First-principles data

According to DFT-PBEsol, tetragonal barium tin zirconium oxide (BaSnZr2O6) in I-42m (remark: doubtful) has a hole effective mass (harmonic mean over directions) of 1.226 m_e.

At the DFT (LDA) level, hexagonal LiRh intermetallic in P-6m2 (-3% biaxial strain in the (0001) plane) shows a volume per atom of 12 Å^3/atom.

According to DFT-r2SCAN, tetragonal hafnium germanide (Hf3Ge2) in P4/mbm (-1% biaxial strain in the (110) plane) has a volume per atom of 19 Å^3/atom.

At the DFT-r2SCAN level, orthorhombic yttrium tantalum oxide (YTaO4) in Pmn21 shows a volume per atom of 22 Å^3/atom. Experiment gives YTaO4 (P2/c) a volume of 12.25 Å³/atom (diffraction).

At the DFT-PBE level, a sheet of HfSnS2Se2 (+1.5% uniaxial strain in its plane, at right angles to a shortest lattice vector) shows a length of lattice vector a of 3.706 Å, a lattice parameter b of 6.706 Å, an average nearest-neighbor distance of 2.588 Å, an out-of-plane distance between the outermost atoms of 3.071 Å, a shortest bond length from S to its first coordination sphere of 2.496 Å and a lateral strain ε_lat (in-plane) of -0.313 %.

At the SevenNet-l3i5 (machine-learned potential) level, Ni4GeSi3 in R3 (+1% biaxial strain in the (0001) plane, other dimensions held) shows an energy relative to the unstrained structure of 2.533 meV/atom and an average in-plane stress (σxx + σyy)/2 (tensile > 0) of 3.268 GPa.

At the DFT-PBEsol level, trigonal niobium molybdenum nitride (NbMoN2) in P-3m1 (+3% biaxial strain in the (11-20) plane, other dimensions held) shows an average nearest-neighbor distance of 2.221 Å, a shortest bond length from Mo to its first coordination sphere of 2.211 Å and a distance from Mo to its farthest first-shell neighbor of 2.220 Å.

At the DFT-r2SCAN level, YIn2N3 in C2/c (-1.5% biaxial strain in the (001) plane) (remark: doubtful) shows a hole effective mass (harmonic mean over directions) of 0.544 m_e.